- rock-salt KBr [Fm-3m]: PBEsol (remark: without LO-TO splitting) highest phonon wavenumber at q = 0 (without LO–TO splitting) 115 cm⁻¹; vs measured: KBr (Fm-3m): highest zone-centre phonon 115 cm⁻¹ (film, far-infrared transmission)
- alpha-Hf, pressure: 1 GPa: r2SCAN D(E) averaged from about 0.2 eV below to about 0.2 eV above E_F 0.666 states/eV per atom, Fermi velocity averaged over the Fermi surface 4.261 10⁵ m/s, Drude plasma energy ħω_p averaged over directions 4.305 eV, ħω_p,ab 4.229 eV, free-carrier plasma energy in the c direction 4.454 eV, product of resistivity and electron mean free path, averaged over directions 14.00 10⁻¹⁶ Ω m²
- B2 RhAl: LDA D(E) averaged from about 0.2 eV below to about 0.2 eV above E_F 0.272 states/eV per atom, Fermi velocity averaged over the Fermi surface 5.138 10⁵ m/s, Hill-averaged shear modulus G_H 103.6 GPa, Hill-averaged Young's modulus 269.8 GPa, C11 332.5 GPa, C12 173.7 GPa
- B19 MgCd: AM05 D(E) averaged from about 0.4 eV below to about 0.4 eV above E_F 0.294 states/eV per atom
- anti-CdI2-type Ta2C: PBEsol a-axis lattice constant 3.095 Å, lattice constant c 4.922 Å, calculated density 15.21 g cm⁻³, mean NN distance 2.178 Å, minimum first-shell distance around C 2.178 Å, distance from carbon to the furthest atom in its first coordination sphere 2.178 Å; vs measured: a = 3.104, c = 4.941 Å (Mo2C type, pseudohexagonal), density 15.04 g/cm³ (X-ray)
- AlB2-type TaB2 [P6/mmm]: PBEsol (remark: without LO-TO splitting) highest phonon wavenumber at q = 0 (without LO–TO splitting) 813 cm⁻¹
- zinc-blende CdTe [F-43m]: PBEsol C44 19.66 GPa, Poisson's ratio from the Hill-averaged bulk and shear moduli 0.348, polycrystalline longitudinal sound velocity 3.213 km/s, polycrystalline shear wave velocity 1.552 km/s, θ_D from the mean sound velocity 160.0 K; vs measured: C44 20.2 GPa (at room temperature, on a single crystal), Poisson's ratio 0.41 (zincblende), longitudinal speed of sound 3.4 km/s (zincblende, 300 K), transverse speed of sound 1.7 km/s (zincblende, 300 K), Debye temperature 163 K (zinc blende, from elastic constants)
- MgBeSe2 [P3m1]: PET-OMAD-S (machine-learned potential) (remark: without LO-TO splitting) highest phonon wavenumber at q = 0 (without LO–TO splitting) 498 cm⁻¹
- B4 ZnO, pressure: 8 GPa: HSE06@PBE computed band gap 2.70 eV; vs measured: ZnO (P63mc) at ambient pressure: band gap 3.2 eV (300 K)
- GaAlP2 [P-4m2], ε_biax = +1.2% in the (110) plane: PBEsol polycrystalline longitudinal sound velocity 6.769 km/s, polycrystalline shear wave velocity 3.899 km/s, θ_D from the mean sound velocity 470.9 K
- TaAlN2 [P3m1]: PBEsol D(E) averaged from about 0.2 eV below to about 0.2 eV above E_F 0.496 states/eV per atom, Fermi velocity averaged over the Fermi surface 3.157 10⁵ m/s, Hill-averaged shear modulus G_H 73.45 GPa, Hill-averaged Young's modulus 197.8 GPa, C11 322.5 GPa, C12 120.9 GPa
- rock-salt CaSe [Fm-3m]: PET-OMAD-S (machine-learned potential) Hill-averaged shear modulus G_H 32.33 GPa, Hill-averaged Young's modulus 79.14 GPa, C11 111.3 GPa, C12 16.00 GPa, C44 24.83 GPa, ω_max(Γ) of the simulation cell 191.8 cm⁻¹
- CaBGeH [P3m1]: HSE06 computed smallest direct gap 2.364 eV
- GaBPSb [P3m1], (0001) plane strained biaxially by +3%, remaining dimensions unchanged: PET-OMAD-S (machine-learned potential) energy difference ΔE with respect to the unstrained lattice 22.11 meV/atom, direction-averaged in-plane stress σ_ip (positive for tension) 5.872 GPa
- trigonal YOF: PBEsol formation enthalpy -3.98 eV atom⁻¹; vs measured: formation enthalpy -1235 kJ/mol (powder, 298 K, oxide melt drop solution calorimetry)
- AlWCN [P3m1]: PBE formation enthalpy -0.24 eV atom⁻¹
- LuBi2O4Br [P4/mmm], lattice fixed to that of LuBi2O4Cl: LDA computed smallest direct gap 1.425 eV
- InAl2As3 [P3m1]: LDA computed band gap 0.65 eV
- TiNbB [P3m1]: PBEsol compression modulus 146 GPa
- InAl2N3 [P-3m1]: PBEsol volume 9.7 A^3/atom
- antifluorite Ir2P: r2SCAN formation enthalpy -0.47 eV atom⁻¹
- antifluorite K2Se, pressure: 1 GPa: PBEsol Hill-averaged shear modulus G_H 8.82 GPa, Hill-averaged Young's modulus 23.34 GPa, C11 34.97 GPa, C12 15.41 GPa, C44 8.24 GPa
- TiVSi2 [P4/mmm]: PBEsol (remark: without LO-TO splitting) highest phonon wavenumber at q = 0 (without LO–TO splitting) 443 cm⁻¹
- α-Mg3Sb2, ε_biax = -1.5% in the (0001) plane: LAK volume 26.2 A^3/atom; vs measured: unstrained Mg3Sb2 (P-3m1): volume 26.18 Å³/atom (diffraction)